[HSE06] bismuth-IV, -0.75% isotropic strain within the (010) plane: volume = 31 Å³ per atom; vs expt.: unstrained Bi (R-3m): volume 35.38 Å³/atom (diffraction)